Relaxed structures from a DFT study of Ba on Sr's site in SrTiO3 (Pm-3m)

They can include metastable forms and reference structures, such as a clean host or a free molecule. Learned potentials proposed many of the starting structures, and made any amorphous part.

A periodic cell (1 Ba, 36 O, 11 Sr and 12 Ti atoms), relaxed in r2SCAN:
60
Lattice="3.9067 7.8133 3.9067 3.9067 3.9067 -7.8133 -3.9067 7.8133 -3.9067" pbc="T T T"
O 0.006 9.751 -9.747
O 1.968 9.76 -7.815
Sr -0.002 11.725 -7.814
O 1.958 13.69 -7.816
O 0.002 5.862 -5.86
Ti 1.944 5.877 -5.861
O -1.926 7.816 -5.887
O 1.942 7.818 -5.853
Ti -1.945 9.772 -5.873
O 0.006 9.782 -5.877
Ti 1.952 9.775 -5.872
O 3.906 9.755 -5.864
O 1.966 11.721 -5.874
O 0.003 13.676 -5.861
Ti 1.952 13.682 -5.865
O 3.906 13.687 -5.874
O 1.934 3.907 -5.84
O 3.908 5.886 -5.846
O 1.951 15.625 -5.847
O -1.934 5.844 -3.909
O 1.951 5.875 -3.909
Sr 0.002 7.812 -3.911
Sr 3.906 7.814 -3.911
O 5.843 9.743 -3.909
O -1.924 9.791 -3.914
O 1.954 9.769 -3.91
Sr 0 11.719 -3.914
Sr 3.904 11.721 -3.916
O 1.968 13.661 -3.914
O 5.836 13.697 -3.909
Sr 3.907 15.629 -3.913
O 0.002 1.977 -1.973
O -1.95 3.911 -1.954
O 1.965 3.913 -1.97
Ti -1.95 5.843 -1.954
O 0.006 5.855 -1.953
Ti 1.949 5.857 -1.961
O 1.951 7.818 -1.95
Ti 1.949 9.765 -1.965
O 1.973 11.72 -1.962
O 0.004 13.655 -1.982
Ti 1.962 13.662 -1.968
O -1.926 7.821 -1.933
Ti -1.948 9.767 -1.948
O 0.006 9.784 -1.949
O 3.907 9.754 -1.949
Ti 5.846 9.768 -1.949
Sr -0.002 3.904 -0.009
O 1.95 5.854 -0.007
Sr -0.001 7.811 -0.008
Sr 3.904 7.811 -0.01
O 1.952 9.781 -0.005
O 5.86 9.768 -0.004
Sr -0.003 11.718 -0.008
Sr 3.906 11.721 -0.007
O 1.958 3.91 1.945
Ti 1.945 5.843 1.939
O 1.93 7.816 1.927
Ti 1.945 9.768 1.933
Ba 3.904 7.814 3.9

A periodic cell (1 Ba, 36 O, 11 Sr and 12 Ti atoms, charge +2), relaxed in r2SCAN with forces of up to 0.21 eV/Å left:
60
Lattice="3.9067 7.8133 3.9067 3.9067 3.9067 -7.8133 -3.9067 7.8133 -3.9067" pbc="T T T"
Ti 1.925 9.651 -9.786
O 1.471 11.998 -9.587
O 2.092 5.949 -7.78
O 1.924 9.745 -7.832
O -1.904 9.833 -7.804
Sr 3.915 11.748 -7.784
O 2.14 13.847 -7.781
Sr -0.083 11.627 -7.638
Ti 1.808 5.817 -5.877
O 0.017 5.935 -5.913
O 5.697 7.833 -5.923
Ti 1.963 9.742 -5.881
Ti -1.991 9.754 -5.878
O 3.916 9.85 -5.923
Ti 5.806 9.798 -5.885
O 1.962 11.733 -5.918
Ti 5.84 13.642 -5.876
O 0.011 13.66 -5.91
Ti 1.953 13.688 -5.92
O 3.9 17.496 -5.885
O 2.156 7.772 -5.8
O 0.038 9.719 -5.822
O 5.842 11.733 -5.85
O 4.265 5.242 -5.673
O 3.951 13.72 -5.736
O 1.925 15.631 -5.745
Sr 0.05 7.815 -3.969
Sr 0.036 11.765 -4.005
O 1.955 5.822 -3.933
O -1.887 5.955 -3.878
Sr 3.917 7.827 -3.866
O 5.798 9.687 -3.918
O -1.919 9.778 -3.891
O 2.018 9.824 -3.904
Sr 3.86 11.709 -3.943
O 1.927 13.607 -3.886
Sr 3.852 15.63 -3.916
O -1.873 3.934 -2.012
Ti 1.941 5.899 -1.969
O 2.011 7.827 -2.003
O 0.042 9.714 -2.003
Ti 5.869 9.75 -1.957
Ti 2.028 9.772 -1.969
Ti -1.761 9.955 -2.008
O 5.774 11.716 -1.999
O -0.013 13.579 -1.957
Ti 1.884 13.656 -2.004
O 1.953 15.626 -2.029
O 1.908 3.936 -1.913
O -0.051 6.069 -1.918
O 3.917 9.744 -1.896
O 2.007 11.724 -1.873
Sr -0.003 3.966 -0.057
O 1.986 5.912 -0.015
Sr 3.901 7.809 -0.035
O 1.902 9.737 0.016
Sr 0.045 11.748 0.021
Sr 3.919 11.692 -0.019
O 3.923 9.784 1.89
Ba 3.884 7.767 3.835

A periodic cell (1 Ba, 78 O, 25 Sr and 26 Ti atoms), relaxed in r2SCAN:
130
Lattice="11.72 3.9067 0 0 11.72 -3.9067 3.9067 0 11.72" pbc="T T T"
Ti 5.86 9.764 -1.956
O 7.811 9.766 -1.956
Ti 9.764 9.763 -1.955
O 5.855 11.718 -1.956
O 1.96 7.81 -1.946
Ti 1.961 9.751 -1.944
O 3.911 9.759 -1.946
O 1.979 11.721 -1.928
O 9.761 11.712 -1.947
O 11.722 13.646 -1.927
O 7.811 13.662 -1.947
Ti 9.754 13.661 -1.946
O 1.981 1.978 -0.002
Sr 3.909 3.908 0.001
Sr 7.805 3.905 -0.003
O 1.952 5.854 -0.001
O 5.864 5.858 -0.001
O 9.739 5.884 0
Sr 3.91 7.81 0.003
Sr 7.812 7.814 -0.003
Sr 11.719 7.819 -0.002
O 1.962 9.759 0.005
O 5.862 9.766 0
O 9.767 9.758 0
Sr 3.909 11.715 0
Sr 7.811 11.714 0.003
Sr 11.717 11.716 0.001
O 9.759 13.662 0.002
O 5.858 7.813 1.949
O 11.719 13.673 1.946
Ti 1.964 1.959 1.963
O 3.913 1.962 1.96
Ti 5.861 1.951 1.955
O 1.961 3.912 1.96
O 5.867 3.907 1.951
O 9.742 3.902 1.977
Ti 1.952 5.859 1.953
O 3.908 5.863 1.951
Ti 5.859 5.861 1.953
O 7.81 5.866 1.96
Ti 9.756 5.869 1.959
O 11.72 5.883 1.975
O 1.952 7.811 1.953
O 9.759 7.814 1.962
Ti 1.952 9.763 1.954
O 3.908 9.766 1.96
Ti 5.862 9.765 1.951
O 7.814 9.768 1.95
Ti 9.765 9.766 1.954
O 11.719 9.762 1.952
O 1.953 11.718 1.951
O 5.859 11.718 1.955
O 9.768 11.718 1.955
O 7.813 13.672 1.953
Ti 9.765 13.673 1.954
O 1.962 1.961 3.909
O 5.861 1.951 3.907
Sr 3.911 3.91 3.906
Sr 7.812 3.906 3.906
Sr 11.716 3.905 3.913
O 1.953 5.858 3.906
O 5.856 5.859 3.905
O 9.758 5.865 3.909
Sr 3.905 7.811 3.905
Sr 7.813 7.813 3.905
Sr 11.719 7.812 3.906
O 5.869 9.76 3.903
O 9.769 9.767 3.906
Sr 3.905 11.717 3.897
Sr 7.815 11.718 3.904
Sr 11.716 11.714 3.903
O 9.768 13.673 3.904
O 13.663 13.665 3.904
O 3.905 9.742 5.832
Ti 5.868 9.754 5.848
O 5.886 11.719 5.833
Ti 13.66 13.66 5.848
O 3.907 1.951 5.862
Ti 5.86 1.951 5.857
O 5.859 3.907 5.855
O 9.767 3.906 5.856
O 3.906 5.861 5.86
Ti 5.86 5.858 5.857
O 7.812 5.856 5.859
Ti 9.765 5.86 5.858
O 11.72 5.857 5.854
Ti 13.674 5.86 5.856
O 5.866 7.81 5.851
O 9.767 7.811 5.862
O 13.674 7.814 5.86
O 7.816 9.756 5.852
Ti 9.766 9.764 5.858
O 11.719 9.763 5.859
Ti 13.674 9.763 5.858
O 9.76 11.718 5.86
O 13.666 11.717 5.852
Ti 9.764 13.673 5.857
O 11.716 13.665 5.852
O 5.866 1.959 7.807
Sr 3.909 3.906 7.811
Sr 7.815 3.909 7.808
Sr 11.718 3.906 7.81
O 5.858 5.865 7.811
O 9.762 5.858 7.811
O 13.667 5.867 7.808
Sr 3.905 7.805 7.811
Sr 7.813 7.812 7.812
Sr 11.716 7.815 7.808
O 5.884 9.743 7.813
O 9.765 9.766 7.812
O 13.675 9.772 7.811
Sr 7.821 11.714 7.812
Sr 11.718 11.717 7.811
O 13.648 13.645 7.811
Ba 15.621 15.622 7.808
O 3.906 1.98 9.741
O 13.646 3.907 9.739
Ti 5.869 1.962 9.755
O 7.817 1.962 9.757
O 5.868 3.911 9.758
O 9.773 3.906 9.766
O 3.907 5.858 9.765
Ti 5.863 5.859 9.766
O 7.815 5.859 9.766
Ti 9.764 5.859 9.766
O 11.716 5.868 9.758
Ti 13.663 5.867 9.751
O 9.766 7.812 9.765
O 13.665 7.816 9.756
O 9.765 1.952 11.719

A periodic cell (1 Ba, 78 O, 25 Sr and 26 Ti atoms, charge +2), relaxed in r2SCAN:
130
Lattice="11.72 3.9067 0 0 11.72 -3.9067 3.9067 0 11.72" pbc="T T T"
O 2.046 7.829 -1.972
O 7.776 9.706 -1.967
Ti 5.825 9.797 -1.951
Ti 9.733 9.767 -1.957
O 5.913 11.726 -1.969
O 11.686 13.576 -1.959
O 5.711 7.843 -1.916
Ti 1.917 9.626 -1.94
O 11.717 9.828 -1.927
O 3.813 10.026 -1.907
O 9.689 11.702 -1.885
Ti 9.754 13.645 -1.939
O 7.802 13.655 -1.892
Sr 3.945 3.938 -0.071
Sr 11.675 7.852 -0.067
O 1.963 1.995 0.017
O 5.893 1.983 0.008
Sr 7.776 3.89 -0.033
O 5.821 5.84 0.014
O 1.97 5.891 0.001
O 9.836 5.907 0.043
Sr 3.892 7.816 0.017
Sr 7.758 7.83 -0.034
O 9.736 9.701 0.015
O 1.899 9.769 -0.002
O 5.853 9.789 0.01
Sr 7.801 11.697 0.016
Sr 11.659 11.699 0.02
O 9.777 13.681 0.019
Sr 3.928 11.736 0.059
O 3.931 1.904 1.91
Ti 2.124 2.148 1.932
O 1.752 3.929 1.923
O 9.649 3.892 1.942
O 7.801 5.982 1.942
O 5.74 7.798 1.939
O 3.895 9.826 1.946
O 11.711 9.895 1.939
O 9.67 11.685 1.943
Ti 5.927 1.951 1.962
O 5.903 3.911 1.986
O 3.876 5.746 1.984
Ti 9.59 5.827 1.954
Ti 1.895 5.928 1.96
Ti 5.754 5.854 1.96
O 10.035 7.739 2.009
O 2.032 7.818 1.977
O 7.821 9.602 1.974
Ti 5.84 9.746 1.961
Ti 9.756 9.717 1.964
Ti 1.938 9.786 1.965
O 5.921 11.702 1.988
Ti 9.727 13.626 1.982
O 11.703 13.599 1.998
O 1.474 0.259 2.113
O 12.073 5.198 2.129
O 5.796 1.938 3.923
O 2.116 2.115 3.941
Sr 7.79 3.876 3.947
O 9.798 5.809 3.89
O 5.871 5.886 3.913
Sr 3.885 7.83 3.932
Sr 7.777 7.811 3.946
O 5.85 9.731 3.914
O 13.642 9.726 3.909
O 9.774 9.761 3.913
Sr 3.885 11.713 3.901
Sr 7.8 11.695 3.91
Sr 11.683 11.72 3.924
O 9.713 13.628 3.917
O 13.673 13.702 3.899
Sr 3.95 3.956 3.989
Sr 11.709 7.838 3.982
Sr 11.621 3.796 4.081
O 7.801 1.985 5.829
O 13.631 3.914 5.827
O 3.901 5.882 5.846
O 11.728 5.878 5.823
Ti 13.67 5.875 5.828
O 9.748 7.802 5.844
O 3.894 9.731 5.839
O 7.802 9.753 5.845
O 5.889 11.727 5.823
O 13.647 11.716 5.813
O 11.698 13.648 5.821
Ti 13.625 13.652 5.848
Ti 5.85 1.941 5.876
O 5.833 3.909 5.855
O 9.776 3.894 5.919
O 7.816 5.842 5.868
Ti 9.765 5.849 5.859
Ti 5.854 5.854 5.873
O 5.871 7.816 5.907
Ti 5.853 9.744 5.859
Ti 9.747 9.754 5.863
O 11.704 9.75 5.895
Ti 13.659 9.765 5.867
O 9.738 11.712 5.891
Ti 9.744 13.672 5.862
O 3.916 1.91 5.973
O 13.689 7.829 5.952
Ba 15.573 15.581 7.738
O 5.929 1.983 7.828
Sr 3.888 3.895 7.808
Sr 7.817 3.894 7.805
Sr 11.7 3.909 7.827
O 13.609 5.833 7.833
O 5.836 5.859 7.82
O 9.8 5.899 7.82
Sr 3.866 7.779 7.789
Sr 7.819 7.787 7.79
Sr 11.705 7.816 7.813
O 9.7 9.743 7.828
O 5.882 9.828 7.843
O 13.68 9.832 7.825
Sr 7.85 11.711 7.761
Sr 11.707 11.705 7.811
O 13.601 13.601 7.816
Ti 5.852 1.926 9.75
O 3.905 1.957 9.708
O 9.795 3.915 9.745
O 7.802 5.804 9.746
Ti 13.649 5.872 9.728
O 13.701 7.822 9.731
O 7.811 1.994 9.813
O 5.819 3.917 9.779
O 13.589 3.909 9.773
Ti 5.844 5.787 9.766
Ti 9.744 5.878 9.763
O 11.701 5.943 9.833

A periodic cell (1 Ba, 36 O, 11 Sr and 12 Ti atoms, charge +2), relaxed in HSE06 with forces of up to 0.20 eV/Å left:
60
Lattice="3.9067 7.8133 3.9067 3.9067 3.9067 -7.8133 -3.9067 7.8133 -3.9067" pbc="T T T"
O 0.006 9.765 -9.733
O 1.782 11.881 -9.642
O 0.598 12.756 -9.6
O 1.974 9.736 -7.797
O -1.923 9.812 -7.762
Sr 3.885 11.745 -7.825
O 2.113 13.831 -7.763
O 2.072 5.921 -7.733
Sr -0.089 11.59 -7.655
Ti 1.743 5.836 -5.897
O -0.011 5.989 -5.868
O 5.632 7.822 -5.859
Ti -2.024 9.729 -5.911
Ti 1.945 9.716 -5.93
O 3.917 9.884 -5.87
O 1.934 11.75 -5.89
Ti 1.932 13.68 -5.943
O 2.16 7.792 -5.801
O 0.054 9.706 -5.825
O 1.974 15.66 -5.767
O 3.953 13.68 -5.743
Sr -0.006 7.836 -3.966
Sr 3.848 11.71 -3.972
Sr 0.034 11.763 -4.048
O -1.935 5.878 -3.872
O 2.023 5.885 -3.924
Sr 3.901 7.858 -3.866
O 5.821 9.734 -3.869
O -1.895 9.845 -3.881
O 2.015 9.802 -3.873
O 1.934 13.653 -3.876
Sr 3.825 15.627 -3.944
O 0.017 2.014 -1.97
O -1.94 3.931 -1.953
Ti -1.997 5.739 -2.003
Ti 1.925 5.882 -2.034
O 3.919 5.907 -1.966
O -0.034 6.008 -1.959
Ti 2.019 9.768 -2.02
Ti 5.848 9.753 -2.004
O 0.054 9.858 -1.964
Ti -1.755 9.973 -2.031
O -0.026 13.546 -1.96
Ti 1.844 13.623 -2.028
O 1.919 15.64 -1.968
O 1.947 3.972 -1.937
O 1.957 7.853 -1.94
O 3.917 9.729 -1.882
O 2.059 11.744 -1.909
O 5.762 11.758 -1.929
Sr -0.022 3.953 -0.102
Sr 3.893 7.805 -0.07
O 1.949 5.883 0.011
Sr 0.02 11.747 0.014
Sr 3.893 11.675 -0.03
O 1.92 9.788 0.053
Ti 1.863 5.898 1.855
O 1.969 7.821 1.949
Ti 1.908 9.732 1.897
Ba 3.878 7.771 3.835

A periodic cell (1 Ba, 36 O, 11 Sr and 12 Ti atoms), relaxed in HSE06:
60
Lattice="3.9067 7.8133 3.9067 3.9067 3.9067 -7.8133 -3.9067 7.8133 -3.9067" pbc="T T T"
O 0.006 9.751 -9.747
O 1.968 9.76 -7.815
Sr -0.002 11.725 -7.814
O 1.958 13.69 -7.816
O 0.002 5.862 -5.86
Ti 1.944 5.877 -5.861
O -1.926 7.816 -5.887
O 1.942 7.818 -5.853
Ti -1.945 9.772 -5.873
O 0.006 9.782 -5.877
Ti 1.952 9.775 -5.872
O 3.906 9.755 -5.864
O 1.966 11.721 -5.874
O 0.003 13.676 -5.861
Ti 1.952 13.682 -5.865
O 3.906 13.687 -5.874
O 1.934 3.907 -5.84
O 3.908 5.886 -5.846
O 1.951 15.625 -5.847
O -1.934 5.844 -3.909
O 1.951 5.875 -3.909
Sr 0.002 7.812 -3.911
Sr 3.906 7.814 -3.911
O 5.843 9.743 -3.909
O -1.924 9.791 -3.914
O 1.954 9.769 -3.91
Sr 0 11.719 -3.914
Sr 3.904 11.721 -3.916
O 1.968 13.661 -3.914
O 5.836 13.697 -3.909
Sr 3.907 15.629 -3.913
O 0.002 1.977 -1.973
O -1.95 3.911 -1.954
O 1.965 3.913 -1.97
Ti -1.95 5.843 -1.954
O 0.006 5.855 -1.953
Ti 1.949 5.857 -1.961
O 1.951 7.818 -1.95
Ti 1.949 9.765 -1.965
O 1.973 11.72 -1.962
O 0.004 13.655 -1.982
Ti 1.962 13.662 -1.968
O -1.926 7.821 -1.933
Ti -1.948 9.767 -1.948
O 0.006 9.784 -1.949
O 3.907 9.754 -1.949
Ti 5.846 9.768 -1.949
Sr -0.002 3.904 -0.009
O 1.95 5.854 -0.007
Sr -0.001 7.811 -0.008
Sr 3.904 7.811 -0.01
O 1.952 9.781 -0.005
O 5.86 9.768 -0.004
Sr -0.003 11.718 -0.008
Sr 3.906 11.721 -0.007
O 1.958 3.91 1.945
Ti 1.945 5.843 1.939
O 1.93 7.816 1.927
Ti 1.945 9.768 1.933
Ba 3.904 7.814 3.9

A periodic cell (1 Ba, 36 O, 11 Sr and 12 Ti atoms, charge +1, net moment 1 μB), relaxed in HSE06 with forces of up to 0.16 eV/Å left:
60
Lattice="3.9067 7.8133 3.9067 3.9067 3.9067 -7.8133 -3.9067 7.8133 -3.9067" pbc="T T T"
O 1.921 11.76 -9.735
O -1.942 9.778 -7.818
O 1.963 9.753 -7.815
Sr 0.001 11.697 -7.775
O 1.975 13.692 -7.81
O -0.009 5.881 -5.867
Ti 1.831 5.87 -5.864
O 2.047 7.78 -5.853
O 5.749 7.777 -5.865
O 0.021 9.726 -5.877
Ti -1.957 9.766 -5.869
Ti 1.954 9.779 -5.869
O 3.904 9.799 -5.869
Ti 5.814 9.764 -5.882
O 1.941 11.709 -5.868
Ti 1.952 13.681 -5.879
O 3.907 13.678 -5.871
Ti 5.846 13.677 -5.871
O 2 3.946 -5.829
O 3.91 5.88 -5.843
O 1.948 15.633 -5.84
O 3.911 17.549 -5.847
O -1.932 5.852 -3.913
O 1.927 5.879 -3.904
Sr 0.003 7.815 -3.912
Sr 3.908 7.837 -3.875
O 5.835 9.747 -3.908
O -1.903 9.78 -3.912
O 1.962 9.76 -3.905
Sr 0.005 11.731 -3.935
Sr 3.89 11.718 -3.933
O 1.957 13.654 -3.917
O 5.824 13.693 -3.914
Sr 3.889 15.631 -3.923
O 0.004 1.987 -1.977
O -1.95 3.919 -1.963
O 1.978 3.909 -1.969
Ti -1.946 5.837 -1.954
Ti 1.961 5.866 -1.973
O 3.91 5.871 -1.962
Ti -1.827 9.771 -1.953
Ti 2.006 9.775 -1.955
O 1.985 11.722 -1.965
O -0.018 13.6 -1.97
Ti 1.911 13.655 -1.979
O 1.945 15.616 -1.998
O -0.005 5.877 -1.946
O 1.964 7.828 -1.937
O 0.017 9.8 -1.948
O 3.924 9.785 -1.947
Ti 5.882 9.753 -1.946
Sr 0 3.925 -0.051
O 1.946 5.838 -0.005
Sr 0.014 7.809 0
Sr 3.903 7.811 -0.007
O 1.952 9.788 -0.003
Sr 0.014 11.726 0.011
Sr 3.904 11.711 0.009
O 1.945 7.806 1.913
Ba 3.902 7.813 3.879

A periodic cell (1 Ba, 36 O, 11 Sr and 12 Ti atoms, charge +2), relaxed in DD-RSH-CAM with forces of up to 0.19 eV/Å left:
60
Lattice="3.9067 7.8133 3.9067 3.9067 3.9067 -7.8133 -3.9067 7.8133 -3.9067" pbc="T T T"
O 0 9.763 -9.729
O 1.826 11.873 -9.672
O 0.646 12.722 -9.606
O 1.975 9.746 -7.798
O -1.935 9.805 -7.768
Sr 3.892 11.738 -7.82
O 2.104 13.82 -7.761
Sr 3.922 15.656 -7.796
O 2.047 5.908 -7.732
Sr -0.09 11.597 -7.659
Ti 1.725 5.845 -5.888
O 5.653 7.826 -5.856
Ti -2.02 9.734 -5.904
Ti 1.941 9.729 -5.923
Ti 5.773 9.804 -5.945
O 3.917 9.862 -5.87
O 1.937 11.747 -5.882
Ti 1.94 13.691 -5.942
O -0.023 5.974 -5.85
O 2.133 7.786 -5.813
O 0.049 9.716 -5.838
O 3.95 13.685 -5.762
O 1.966 15.659 -5.781
Sr -0.001 7.841 -3.966
Sr 3.847 11.71 -3.976
Sr 0.036 11.768 -4.048
O -1.953 5.859 -3.868
O 2.022 5.889 -3.93
Sr 3.894 7.875 -3.863
O 5.823 9.743 -3.874
O 2.004 9.792 -3.878
O -1.888 9.855 -3.879
O 1.94 13.66 -3.871
Sr 3.823 15.629 -3.941
O 0.018 2.013 -1.957
O 1.948 3.967 -1.953
Ti -1.989 5.736 -1.994
Ti 1.936 5.883 -2.024
O 3.915 5.9 -1.964
O -0.04 5.991 -1.968
Ti 2.018 9.773 -2.011
Ti 5.854 9.765 -1.994
O 0.061 9.854 -1.955
Ti -1.742 9.973 -2.026
O -0.024 13.563 -1.97
Ti 1.846 13.627 -2.025
O 1.927 15.647 -1.954
O -1.945 3.929 -1.944
O 1.953 7.848 -1.943
O 3.913 9.737 -1.899
O 2.047 11.742 -1.926
O 5.774 11.757 -1.918
Sr -0.024 3.962 -0.105
Sr 3.895 7.808 -0.066
O 1.936 5.877 0.006
O 1.936 9.796 0.05
Sr 3.892 11.677 -0.022
O 1.956 7.825 1.94
Ti 1.911 9.736 1.903
Ba 3.868 7.767 3.83

A periodic cell (1 Ba, 36 O, 11 Sr and 12 Ti atoms), relaxed in DD-RSH-CAM with forces of up to 0.13 eV/Å left:
60
Lattice="3.9067 7.8133 3.9067 3.9067 3.9067 -7.8133 -3.9067 7.8133 -3.9067" pbc="T T T"
O 0.007 9.747 -9.744
O 1.932 5.884 -7.813
O 1.968 9.758 -7.811
Sr -0.002 11.72 -7.816
O 1.956 13.69 -7.816
O 0.002 5.86 -5.86
Ti 1.941 5.877 -5.857
O -1.926 7.817 -5.891
O 1.941 7.815 -5.856
Ti -1.942 9.775 -5.876
O 0.009 9.781 -5.877
Ti 1.954 9.771 -5.868
O 3.907 9.758 -5.865
O 1.961 11.718 -5.872
O 0.006 13.674 -5.865
Ti 1.955 13.679 -5.864
O 3.908 13.685 -5.875
O 1.946 15.62 -5.851
O 3.91 5.887 -5.842
O -1.929 5.84 -3.908
O 1.951 5.871 -3.904
Ba -3.903 7.812 -3.909
Sr 0.005 7.812 -3.914
Sr 3.9 7.818 -3.914
O 5.84 9.743 -3.909
O -1.923 9.792 -3.914
O 1.95 9.774 -3.906
Sr -0.006 11.721 -3.915
Sr 3.901 11.723 -3.919
O 1.965 13.66 -3.914
Sr 3.904 15.626 -3.917
O 0.003 1.98 -1.977
O -1.947 3.915 -1.955
O 1.964 3.915 -1.971
O 0.007 5.854 -1.954
Ti 1.95 5.859 -1.959
O 1.949 7.819 -1.951
Ti 1.952 9.766 -1.961
O 3.909 9.758 -1.952
O 1.969 11.721 -1.964
O 0.005 13.652 -1.984
Ti 1.964 13.662 -1.97
Ti -1.948 5.844 -1.95
O -1.921 7.826 -1.93
Ti -1.944 9.773 -1.947
O 0.009 9.784 -1.949
Ti 5.846 9.76 -1.947
O 5.836 11.716 -1.933
Sr 0 3.907 -0.007
O 1.948 5.854 -0.007
Sr 0 7.81 -0.006
Sr 3.902 7.811 -0.015
O 1.951 9.781 -0.002
O 5.859 9.768 -0.004
Sr -0.002 11.716 -0.003
Sr 3.905 11.719 -0.009
O 1.957 3.914 1.948
Ti 1.941 5.845 1.936
O 1.931 7.82 1.926
Ti 1.942 9.774 1.933

A periodic cell (1 Ba, 36 O, 11 Sr and 12 Ti atoms, charge +1, net moment 1 μB), relaxed in DD-RSH-CAM with forces of up to 0.18 eV/Å left:
60
Lattice="3.9067 7.8133 3.9067 3.9067 3.9067 -7.8133 -3.9067 7.8133 -3.9067" pbc="T T T"
O 1.927 11.761 -9.736
O -1.942 9.778 -7.818
O 1.963 9.753 -7.814
Sr 0.003 11.684 -7.77
O 1.978 13.694 -7.809
O -0.014 5.886 -5.863
Ti 1.805 5.869 -5.864
O 2.043 7.779 -5.855
O 5.752 7.777 -5.861
O 0.022 9.731 -5.878
Ti -1.952 9.767 -5.87
Ti 1.952 9.773 -5.869
O 3.905 9.799 -5.871
Ti 5.813 9.759 -5.885
O 1.939 11.711 -5.869
Ti 1.956 13.68 -5.88
O 3.907 13.677 -5.871
Ti 5.84 13.68 -5.871
O 1.994 3.945 -5.832
O 3.91 5.872 -5.841
O 1.95 15.633 -5.844
O 3.909 17.551 -5.848
Sr -0.005 3.893 -3.889
O -1.935 5.851 -3.91
O 1.917 5.881 -3.902
Sr 0.002 7.817 -3.911
Sr 3.91 7.848 -3.866
O 5.837 9.747 -3.908
O -1.894 9.78 -3.914
O 1.965 9.759 -3.907
Sr 0.008 11.736 -3.946
Sr 3.883 11.716 -3.942
O 1.952 13.656 -3.916
O 5.82 13.69 -3.914
Sr 3.884 15.635 -3.931
O 0.006 1.989 -1.965
O -1.95 3.919 -1.961
O 1.979 3.91 -1.97
Ti -1.942 5.84 -1.952
Ti 1.958 5.867 -1.975
O 3.909 5.867 -1.977
Ti -1.8 9.775 -1.952
O 0.023 9.798 -1.95
Ti 2.018 9.776 -1.954
O 1.984 11.721 -1.965
O -0.014 13.607 -1.97
Ti 1.9 13.652 -1.981
O 1.945 15.617 -1.997
O -0.006 5.873 -1.944
O 1.961 7.827 -1.938
O 3.922 9.781 -1.945
Ti 5.88 9.755 -1.944
Sr 0.001 3.936 -0.057
O 1.948 5.837 -0.003
Sr 0.018 7.802 0.008
Sr 3.902 7.811 -0.012
O 1.957 9.786 -0.002
Sr 0.02 11.727 0.02
O 1.946 7.807 1.914
Ba 3.904 7.81 3.877

A periodic cell (36 O, 12 Sr and 12 Ti atoms), relaxed in HSE06 with forces of up to 0.13 eV/Å left:
60
Lattice="3.9067 7.8133 3.9067 3.9067 3.9067 -7.8133 -3.9067 7.8133 -3.9067" pbc="T T T"
O 0.014 9.805 -9.774
O 1.998 5.886 -7.79
O -1.915 9.797 -7.789
O 1.949 9.757 -7.79
Sr -0.008 11.719 -7.847
O 1.986 13.692 -7.784
Ti 1.939 5.841 -5.902
O 0.028 5.906 -5.864
O -1.967 7.826 -5.852
O 5.845 7.814 -5.854
Ti 1.927 9.746 -5.899
Ti -1.977 9.755 -5.898
O 3.932 9.814 -5.859
Ti 1.935 13.653 -5.896
O 5.842 15.626 -5.856
O 3.927 5.83 -5.817
O 2.013 7.829 -5.82
O 0.026 9.743 -5.822
O 1.937 11.733 -5.85
O 3.928 13.643 -5.819
O 2.006 15.638 -5.816
O -1.911 5.883 -3.883
O 1.952 5.856 -3.881
Sr -0.006 7.812 -3.933
Sr 3.907 7.809 -3.939
O -1.959 9.755 -3.884
O 1.988 9.794 -3.88
O 5.856 9.753 -3.879
Sr -0.008 11.714 -3.929
Sr 3.897 11.718 -3.93
O 1.954 13.665 -3.881
Sr 3.894 15.621 -3.929
O 0.025 1.996 -1.96
Ti 1.941 5.844 -1.996
Ti -1.957 5.882 -1.993
O 3.924 5.909 -1.95
Ti 5.864 9.746 -1.993
Ti -1.954 9.79 -1.991
O 0.011 9.805 -1.956
Ti 1.962 9.752 -1.994
O 5.843 11.73 -1.95
Ti 1.926 13.66 -1.99
O 2.011 3.92 -1.909
O 0.016 5.822 -1.913
O -1.902 7.808 -1.912
O 1.931 7.824 -1.946
O 3.917 9.74 -1.911
O 2.007 11.73 -1.911
O 0.026 13.644 -1.91
Sr -0.008 3.907 -0.022
O 1.994 5.885 0.027
Sr -0.006 7.82 -0.033
Sr 3.899 7.814 -0.026
O 1.944 9.754 0.027
Sr -0.006 11.722 -0.033
Sr 3.903 11.72 -0.03
Ti 1.928 5.887 1.912
Ti 1.931 9.789 1.915
O 2.015 7.815 2.001
Sr 3.903 7.824 3.887

A periodic cell (36 O, 12 Sr and 12 Ti atoms), relaxed in DD-RSH-CAM with forces of up to 0.11 eV/Å left:
60
Lattice="3.9067 7.8133 3.9067 3.9067 3.9067 -7.8133 -3.9067 7.8133 -3.9067" pbc="T T T"
O 0.012 9.792 -9.769
O 1.985 5.877 -7.797
O -1.928 9.787 -7.795
O 1.958 9.766 -7.796
Sr -0.006 11.724 -7.848
O 1.973 13.683 -7.789
O 1.947 3.916 -5.857
Ti 1.941 5.85 -5.897
O 0.028 5.892 -5.861
O -1.957 7.826 -5.852
O 5.855 7.814 -5.853
Ti -1.971 9.76 -5.894
Ti 1.932 9.756 -5.897
O 3.932 9.8 -5.856
Ti 1.942 13.663 -5.894
O 5.852 15.626 -5.856
O 3.925 5.844 -5.835
O 1.998 7.829 -5.837
O 0.025 9.755 -5.839
O 1.947 11.733 -5.849
O 3.926 13.657 -5.836
O 1.99 15.637 -5.833
O -1.924 5.876 -3.889
O 1.961 5.863 -3.887
Sr -0.003 7.815 -3.934
Sr 3.908 7.814 -3.942
O -1.95 9.764 -3.89
O 1.977 9.785 -3.885
O 5.865 9.762 -3.885
Sr -0.006 11.718 -3.932
Sr 3.897 11.723 -3.932
O 1.961 13.672 -3.885
Sr 3.895 15.625 -3.93
O 0.024 1.984 -1.956
Ti -1.951 5.881 -1.989
Ti 1.947 5.851 -1.992
Ti -1.948 9.79 -1.989
O 0.008 9.792 -1.951
Ti 1.966 9.759 -1.99
Ti 5.869 9.757 -1.989
Ti 1.93 13.667 -1.987
O 1.994 3.92 -1.927
O 0.013 5.837 -1.93
O 3.922 5.895 -1.947
O -1.918 7.808 -1.929
O 1.942 7.824 -1.946
O 3.915 9.752 -1.929
O 1.992 11.73 -1.927
O 0.026 13.658 -1.928
Sr -0.007 3.91 -0.022
O 1.982 5.876 0.021
Sr -0.001 7.823 -0.034
Sr 3.902 7.817 -0.028
O 1.953 9.763 0.021
Sr -0.002 11.726 -0.033
Sr 3.905 11.724 -0.03
Ti 1.933 5.886 1.917
Ti 1.938 9.789 1.92
O 1.999 7.815 1.982
Sr 3.904 7.827 3.887
